Calculations on W₂MoSi₆ in C222, No. 21 ((100)-plane biaxial strain: +2.4%, cell clamped out of plane) with r2SCANh yield a calculated lowest direct band-gap energy E_dir of 1.056 eV.
With PBE0@PBE, we obtain for In₂AlGaO₆ in R3, No. 146 a calculated lowest direct band-gap energy E_dir of 4.223 eV.
With GW (G0W0@PBE), we obtain for Al₂Se₂ClBr in Pmm2, No. 25 ((001) biaxial strain, ε = +1.2%) a calculated lowest direct band-gap energy E_dir of 2.660 eV.
With r2SCAN, we obtain for LiCuI₂ in Pmn2₁, No. 31 a calculated lowest direct band-gap energy E_dir of 2.522 eV.
With GW (G0W0@PBE), we obtain for InAl5P2As4 in Pmm2 (+2.4% biaxial strain in the (010) plane) a calculated lowest direct band-gap energy E_dir of 1.895 eV.
Calculations on HfGeO4 in Cmmm with PBE yield a calculated lowest direct band-gap energy E_dir of 1.713 eV.
With HSE06@PBE, we obtain for In₂GeSiO₇ in Cm, No. 8 ([100], [010] shear strain component = +1.5%) a calculated lowest direct band-gap energy E_dir of 4.271 eV.
Calculations on GaAlAsSb in I2₁2₁2₁, No. 24 with HSE06 yield a calculated lowest direct band-gap energy E_dir of 1.503 eV.
Calculations on CsO₃Cl in P2₁/m, No. 11 with LDA yield a calculated lowest direct band-gap energy E_dir of 5.282 eV.
Calculations on tausonite (SrTiO₃) with HSEsol yield a calculated lowest direct band-gap energy E_dir of 3.572 eV. Measurements on it find a smallest direct gap of 3.75 eV (cubic perovskite).
With TPSS, we obtain for SnTi₂O₆ in C2, No. 5 ((001) biaxial strain, ε = +1.5%) a calculated lowest direct band-gap energy E_dir of 3.844 eV.
Calculations on Ba₄HfO₆ in R3̄c, No. 167 with PBE yield a calculated lowest direct band-gap energy E_dir of 3.149 eV.
With r2SCAN, we obtain for YScIn2N4 in Cm a calculated lowest direct band-gap energy E_dir of 1.718 eV.
With PBE, we obtain for ordered InSe₀.₅S₀.₅ in P6̄m2, No. 187 a calculated lowest direct band-gap energy E_dir of 0.531 eV.
With LAK, we obtain for WGeSi2O8 in C2/m (+0.5% uniaxial strain along [010]) a calculated lowest direct band-gap energy E_dir of 0.266 eV.
With PBEsol, we obtain for Pb2ZrTiO6 in I4/m a calculated lowest direct band-gap energy E_dir of 2.209 eV.
With HSE06, we obtain for SrPbTi₂O₆ in P4mm, No. 99 a calculated lowest direct band-gap energy E_dir of 3.544 eV.
Calculations on TiPtSi in F4̄3m, No. 216 with PW91 yield a calculated lowest direct band-gap energy E_dir of 1.717 eV.
With GW (G0W0@PBE), we obtain for wurtzite LiBr in P63mc a calculated lowest direct band-gap energy E_dir of 7.347 eV. Measurements on LiBr (rock salt, Fm-3m) find a band gap of 7.6 eV (mostly low-temperature values).
Calculations on rock-salt CsCl with WC yield a calculated lowest direct band-gap energy E_dir of 5.049 eV. Experimentally, CsCl (Pm-3m) has a band gap of 8.3 eV.
With PBE, we obtain for Ba₂AlTaO₆ in Fm3̄m, No. 225 a calculated lowest direct band-gap energy E_dir of 3.535 eV.
With PBE, we obtain for Mg2Hg2S3Se in R3m a calculated lowest direct band-gap energy E_dir of 0.607 eV.
Calculations on ceria (CeO2) in Fm-3m (+3% shear strain between [110] and [001]) with PBE0 yield a calculated lowest direct band-gap energy E_dir of 4.355 eV. When unstrained CeO2 (fluorite, Fm-3m) is measured, the smallest direct gap is 3.37 eV (powder, diffuse reflectance).
Calculations on PbZrO₃ in Amm2, No. 38 ((001) biaxial strain, ε = -3%) with HSE06@PBE yield a calculated lowest direct band-gap energy E_dir of 4.072 eV.
Calculations on ordered Hf₀.₂₅Ti₀.₇₅O₂ in C222, No. 21 (+1.5% [100] uniaxial strain) with HSE06 yield a calculated lowest direct band-gap energy E_dir of 3.721 eV.
With PBE0@PBE, we obtain for RbLaF₄ in R3̄m, No. 166 ((0001) biaxial strain, ε = +0.8%) (remark: doubtful: the result may have an error that comes from the set-up or the analysis) a calculated lowest direct band-gap energy E_dir of 11.65 eV.
With GW (G0W0@PBE), we obtain for ordered Si₀.₇₅Sn₀.₂₅ in P4̄m2, No. 115 ((001)-plane biaxial strain: +1.6%, cell clamped out of plane) a calculated lowest direct band-gap energy E_dir of 0.887 eV.
Calculations on CdMgBr₂I₂ in Pmm2, No. 25 with HSE06@PBE yield a calculated lowest direct band-gap energy E_dir of 3.350 eV.
With HSE06@PBE, we obtain for Zn₂As₂O₇ in C2/m, No. 12 ((010) biaxial strain, ε = +2%) a calculated lowest direct band-gap energy E_dir of 4.347 eV.
Calculations on YTaO₄ in Cmmm, No. 65 with GW (G0W0@LDA) yield a calculated lowest direct band-gap energy E_dir of 4.499 eV. In experiments on YTaO4 (C2/c), the band gap is 5.0 eV (transmittance).
Calculations on Tl₂Y₂S₃O in Pm, No. 6 ((001) biaxial strain, ε = -2%) with HSE06@PBE yield a calculated lowest direct band-gap energy E_dir of 2.437 eV.
Calculations on Pb3Nb2O8 in C2 with PBE yield a calculated lowest direct band-gap energy E_dir of 3.456 eV.